Computed values

ZrTe3 in P21/m by MGGAC => density of states within about 0.4 eV of the Fermi level 0.223 states/eV per atom
AgBi2FS3 in P2_1/m, monoclinic, arsenic on the sulfur site (As_{S}) (6-fold site), site fraction 1/12 by PBEsol => substitution energy 1.34 eV
orthorhombic CoGeMn(010) surface, 5.6 Å thin film by HSEsol => magnetic moment 1.94 μB per atom
AcScTeO6 in P312, neutral Li interstitial, 27-atom cell, from the pure elements by r2SCAN => formation energy -0.54 eV
stannite AZTS, palladium on the tin site (Pd_{Sn}), site fraction 1/4 by r2SCAN (remark: doubtful) => net spin moment of the cell 0.442 μB, largest spin moment on one atom 0.037 μB
hexagonal LiO in P63/mmc, Cr substituting for Li (site 1 of 2), 1 in 36 by TPSSh (remark: doubtful: the run may have ended in a false, metastable or unconverged electronic or spin state) => computed widest gap near the Fermi level 0.642 eV, computed gap between filled and empty levels 0.000 eV; vs experimental value: undoped LiO (P63/mmc): optical gap 3.0 eV (powder, 295 K, UV/Vis diffuse reflectance)
zirconium disulphide in P2_1/m, monoclinic by PBEsol => formation energy -1.61 eV per atom; vs experimental value: ZrS2 (P-3m1): formation enthalpy -576.9 kJ/mol (at 298 K)
ordered Cd0.5Zn0.5Te(010) surface in Pmc2_1, orthorhombic, 7.7 Å thin film by LDA (remark: doubtful: it includes the strain energy of another functional's geometry) => surface energy 0.41 J/m²
GeIn2Te in I-42d, tetragonal by PBEsol => bulk modulus 42 GPa
TlPbBr3 in Cmcm by PBEsol => computed widest gap near the Fermi level 2.277 eV, computed gap between filled and empty levels 2.277 eV
BaPPd2Sb in Fmmm, orthorhombic, arsenic on the phosphorus site (As_{P}), site fraction 1/6 by r2SCAN => lattice constant a 6.496 Å, lattice constant b 6.500 Å, lattice constant c 21.18 Å, mean distance from the doped site to its 4 nearest neighbours 2.572 Å, change in volume per atom 0.579 %
Cs2F4Fe in I4/mmm, tetragonal by HSE06 => computed band gap 3.52 eV
SrNiH6 in R-3m by r2SCAN+rVV10 => hole mass (harmonic mean over directions) 0.518 m_e
Ir8Pd(001) surface in I4/mmm, tetragonal, 5.7 Å thin film by r2SCAN => mean distance to the nearest neighbour 2.654 Å, distance between the film's outermost nuclei 3.976 Å, shortest distance between two atoms 2.633 Å
Al3Nb2Ni(10-10) surface in P6_3/mmc, hexagonal, 13.3 Å thin film by HSE06 => density of states within about 0.2 eV of the Fermi level 0.386 states/eV per atom
SrWO4 in P2/c by PET-OMat-S+D3(BJ) (machine-learned potential) => volume 14.3 Å³ per atom
AgAu3Cu4Pt6 in P1, triclinic by EAM (force field) => transverse speed of sound in a polycrystal 1.744 km/s, elastic Debye temperature 241.7 K
NbS6Se2W3 in Imm2, orthorhombic by HSE06+D3(BJ) (remark: doubtful) => density of states within about 0.4 eV of the Fermi level 0.197 states/eV per atom
CdS2SeZn2(11-20) surface in R3m, rhombohedral, 5.9 Å thin film by LDA => ionization energy 6.19 eV
AuGa, thin (10-10)-oriented layer, thickness ~10 Å, Si replacing the outermost Ga atoms by HSE06 => work function 4.74 eV
orthorhombic ruthenium diboride, platinum on the ruthenium site (Pt_{Ru}), site fraction 1/8 by AM05 (remark: doubtful: it includes the strain energy of another functional's geometry) => substitution energy 1.87 eV
AlCo2Si(110) surface in P4/mmm, tetragonal, 7.6 Å thin film by PBEsol => work function 5.01 eV
GaIrTiZn(110) surface in F-43m, cubic, 12.9 Å thin film by r2SCAN => mean distance to the nearest neighbour 2.575 Å, distance between the film's outermost nuclei 11.95 Å, shortest distance between two atoms 2.464 Å
Mg3NiO4 in Pm-3m, cubic, bismuth on the nickel site (Bi_{Ni}), site fraction 1/8 by r2SCAN+rVV10 (remark: doubtful: the moment doesn't fit the electron count, so bands are partly filled on this k-mesh) => computed widest gap near the Fermi level 1.645 eV, computed gap between filled and empty levels 0.000 eV
C2TiW in Pmm2, orthorhombic, neutral titanium-on-tungsten antisite defect (Ti_{W}), periodic cell with 32 atoms by HSE06 => density of states within about 0.4 eV of the Fermi level 0.468 states/eV per atom
Ca6CoMn2NiO12 in R32, rhombohedral by r2SCAN0 (remark: not the ground state) => largest spin moment on one atom 2.957 μB
GaHf2Nb(110) surface in P4/mmm, tetragonal, 12.1 Å thin film by PBEsol => work function 4.41 eV
Y6RhZn5 in C2/m by r2SCAN+D3(BJ) => density of states within about 0.4 eV of the Fermi level 0.610 states/eV per atom
Ba5In2Zn in Pbam, orthorhombic by SOGGA => density of states within about 0.4 eV of the Fermi level 1.014 states/eV per atom
AlBiO3(001) surface in Pcca, orthorhombic, 14.7 Å thin film by r2SCAN+D4 => surface energy 1.86 J/m²
BaSrPtGe in R3m by r2SCAN => lattice constant a 4.440 Å, lattice constant c 25.62 Å, density 5.611 g/cm³, mean distance to the nearest neighbour 2.920 Å, shortest distance between two atoms 2.564 Å
GaIn2Zr in P4/mmm, tetragonal, neutral indium vacancy defect (Vac_{In}), 32-atom cell, chemical potentials of the pure elements by MACE-MPA-0 (machine-learned potential) => formation energy 0.24 eV